DFT results

rutile-type nickel(II) fluoride / AM05 / spin moment of Ni: 1.54 μB; vs experimental value: ordered moment = 2 μB (rutile, for Ni)
wolframite-type nickel(II) tungstate / DFT-PBEsol / spin moment of Ni: 1.43 μB; vs experimental value: ordered moment = 2.25 μB (single crystal, for Ni, single-crystal neutron diffraction)
nickel thiophosphate (NiPS3) (C2/m) / DFT-PBEsol / spin moment of Ni: 1.01 μB; vs experimental value: ordered moment = 1.05 μB (monoclinic layered honeycomb, for Ni, quoted from earlier experiment)
O'3-NaNiO2 (C2/m) / PBE+U / spin moment of Ni: 1.23 μB; vs experimental value: ordered moment = 1 μB (monoclinic Jahn-Teller distorted layered structure, powder, for Ni, neutron diffraction)
NiSO4·H2O (C2/c) / BLYP / spin moment of Ni: 1.60 μB
LaNiO2 (P4/mmm) / revPBE+D3 / spin moment of Ni: 0.68 μB
nickel molybdenum oxide (Ni2Mo3O8) (P63mc) / MS2 / spin moment of Ni: 1.60 μB; vs experimental value: ordered moment = 1.47 μB (hexagonal, polar honeycomb M2Mo3O8 type, single crystal, for Ni, 2 K, single-crystal neutron diffraction)
NiTa2O6 (P42/mnm) / HSEsol / spin moment of Ni: 1.71 μB; vs experimental value: ordered moment = 1.93 μB (tri-rutile, for Ni, 2 K, neutron powder diffraction)
spinel trinickel tetrasulfide / vdW-DF-cx / spin moment of Ni: 0.00 μB
fcc nickel / PBE+D3 / spin moment of Ni: 0.67 μB; vs experimental value: ordered moment = 0.6 μB (for Ni, reduced to saturation at 0 K)
Ni3(BO3)2 (Pnnm) / r2SCAN0 / spin moment of Ni: 1.76 μB
barium nickel fluoride (BaNiF4) (Cmc21) / HSEsol / spin moment of Ni: 1.73 μB; vs experimental value: ordered moment = 1.96 μB (for Ni, 4.2 K, powder neutron diffraction)